Al-site Ga in A15 Mo3Al [Pm-3n, #223] (1 in every 8 substituted) was studied in GGA-PBEsol, where its lattice constant a equals 4.922 Å, its average distance from the dopant site to its 12 nearest neighbors equals 2.752 Å and its volume change per atom equals -0.060 %. InAlPAs [R3m] was studied in DFT-LDA, where its lattice constant a equals 4.039 Å, its length of lattice vector c equals 19.89 Å, its ρ equals 4.390 g/cm³, its average nearest-neighbor distance ⟨d_NN⟩ equals 2.450 Å and its minimum atomic pair distance r_min equals 2.425 Å. WMoS2Te2 [P3m1, #156] was studied in rev-vdW-DF2, where its lattice constant a equals 3.349 Å and its length of lattice vector c equals 13.10 Å. Ga5BAs6 [Pmm2, #25] was studied in GGA-PBEsol, where its lattice constant a equals 3.902 Å, its lattice constant b equals 11.78 Å and its length of lattice vector c equals 5.547 Å. NbSn2S3Se3 [P3m1, #156] was studied in PBE+D3(BJ), where its lattice constant a equals 3.623 Å, its length of lattice vector c equals 17.64 Å, its ρ equals 5.494 g/cm³, its average nearest-neighbor distance ⟨d_NN⟩ equals 2.602 Å and its avg. distance from Nb to its 6 NNs equals 2.629 Å. RuSi [P-6m2] was studied in GGA-PBEsol, where its lattice constant a equals 2.897 Å, its length of lattice vector c equals 3.597 Å, its ρ equals 8.201 g/cm³, its average nearest-neighbor distance ⟨d_NN⟩ equals 2.456 Å and its avg. distance from Ru to its 6 NNs equals 2.456 Å. Measurements on RuSi (cubic, T^4, P213) find a density of 8.3 g/cm³. Within GGA-PBEsol, Mg2Cd3Te5 [Cm, #8] is found to have a lattice constant a of 7.935 Å, a lattice constant b of 4.582 Å and a length of lattice vector c of 18.82 Å. Within GGA-PBEsol, P-site Se (next to 1 Al and 3 In) in In2AlP2Sb [P3m1, #156] (1 in every 8 substituted) is found to have a lattice constant a of 4.231 Å, a length of lattice vector c of 10.40 Å, an average distance from the dopant site to its 4 nearest neighbors of 2.672 Å and a volume change per atom of 1.823 %. O-site F (next to 2 Ta and 1 Y) in YScTa2O8 [P2, #3] (6.25% F-doped) was studied in r2SCAN meta-GGA, where its lattice constant a equals 4.978 Å, its lattice constant b equals 5.718 Å, its length of lattice vector c equals 5.216 Å, its average distance from the dopant site to its 3 nearest neighbors equals 2.204 Å and its volume change per atom equals 1.405 %. TlAlPAs [P3m1, #156] was studied in r2SCAN meta-GGA, where its lattice constant a equals 4.106 Å, its length of lattice vector c equals 6.844 Å, its ρ equals 5.604 g/cm³, its average nearest-neighbor distance ⟨d_NN⟩ equals 2.494 Å and its avg. distance from As to its 4 NNs equals 2.579 Å. Hf5CN4 [I4/m, #87] was studied in r2SCAN meta-GGA, where its lattice constant a equals 7.181 Å, its length of lattice vector c equals 4.527 Å, its ρ equals 13.66 g/cm³, its average nearest-neighbor distance ⟨d_NN⟩ equals 2.252 Å and its avg. distance from N to its 6 NNs equals 2.273 Å. Sn-site Sb in IrSn2 [Fm-3m, #225] (12.5% Sb-doped) was studied in GGA-PBEsol, where its lattice constant a equals 6.344 Å, its average distance from the dopant site to its 4 nearest neighbors equals 2.734 Å and its volume change per atom equals 0.298 %. Within GGA-PBEsol, NaGaSi2O6 [C2/c, #15] is found to have a lattice constant a of 9.606 Å, a lattice constant b of 8.724 Å and a length of lattice vector c of 5.294 Å. Experimentally, NaGaSi2O6 (C2/c) has a = 9.555, b = 8.701, c = 5.269 Å (single crystal, 295 K, single-crystal X-ray diffraction, on the paper's own axes). Within GGA-PBE, InGaAlN3 [P3m1] is found to have a lattice constant a of 3.294 Å, a length of lattice vector c of 8.146 Å, a ρ of 5.502 g/cm³, an average nearest-neighbor distance ⟨d_NN⟩ of 1.958 Å and a minimum atomic pair distance r_min of 1.894 Å. Within r2SCAN meta-GGA, Y-site Ca in YInGa2N4 [I-4, #82] (1 in every 4 substituted) is found to have a lattice constant a of 4.891 Å, a length of lattice vector c of 9.323 Å, an average distance from the dopant site to its 4 nearest neighbors of 2.325 Å and a volume change per atom of 0.213 %. Within PBE+D3(BJ), Se substituting for I in InVP2I2 [P-6m2] (1 in 8) is found to have a lattice constant a of 3.748 Å, a length of lattice vector c of 12.28 Å, an average distance from the dopant site to its 3 nearest neighbors of 2.701 Å and a volume change per atom of -1.055 %. Sc2InN3 [P-3m1] was studied in r2SCAN meta-GGA, where its lattice constant a equals 3.232 Å and its length of lattice vector c equals 15.64 Å. In3GaN4 [Pm, #6] was studied in GGA-PBEsol, where its lattice constant a equals 5.586 Å, its lattice constant b equals 3.438 Å, its length of lattice vector c equals 5.989 Å, its ρ equals 6.788 g/cm³, its average nearest-neighbor distance ⟨d_NN⟩ equals 2.049 Å and its conventional-cell β equals 90.10 °. Within r2SCAN meta-GGA, A-type Y2O3 [P-3m1] is found to have a lattice constant a of 3.656 Å, a length of lattice vector c of 5.846 Å, a ρ of 5.542 g/cm³, an average nearest-neighbor distance ⟨d_NN⟩ of 2.270 Å and an avg. distance from Y to its 7 NNs of 2.373 Å. Measurements on Y2O3 (bcc, Ia-3) find a density of 5.03 g/cm³. cubic palladium diselenide was studied in GGA-PBE, where its lattice constant a equals 6.269 Å, its ρ equals 7.129 g/cm³, its average nearest-neighbor distance ⟨d_NN⟩ equals 2.500 Å and its minimum atomic pair distance r_min equals 2.436 Å. As measured, PdSe2 (distorted pyrite-type orthorhombic, Pbca) has a density of 6.77 g/cm³. Within PBE+D3(BJ), Ti2VS4Se2 [P3m1, #156] is found to have a lattice constant a of 3.347 Å and a length of lattice vector c of 16.95 Å. Within rVV10, Se substituting for N (site 2 of 6) in AlB5N6 [Cm] (1 in 18) is found to have a lattice constant a of 12.98 Å, a lattice constant b of 2.584 Å, a length of lattice vector c of 7.238 Å, an average distance from the dopant site to its nearest neighbor of 2.004 Å and a volume change per atom of 3.888 %. Within GGA-PBEsol, Se-site As (site 2 of 2) in Cd4SSe2Te [Pm, #6] (+2.25% biaxial strain in the (010) plane ({11-20} of the parent hexagonal lattice), 12.5% As doping) is found to have a lattice constant a of 7.214 Å, a lattice constant b of 4.183 Å, a length of lattice vector c of 7.662 Å, an average distance from the dopant site to its 4 nearest neighbors of 2.575 Å and a volume change per atom of -1.102 %. Pb-site Al in PbSi5 [P3m1, #156] (1 in every 4 substituted) was studied in GGA-PBEsol, where its lattice constant a equals 3.944 Å, its length of lattice vector c equals 9.903 Å, its average distance from the dopant site to its 4 nearest neighbors equals 2.411 Å and its volume change per atom equals -2.127 %.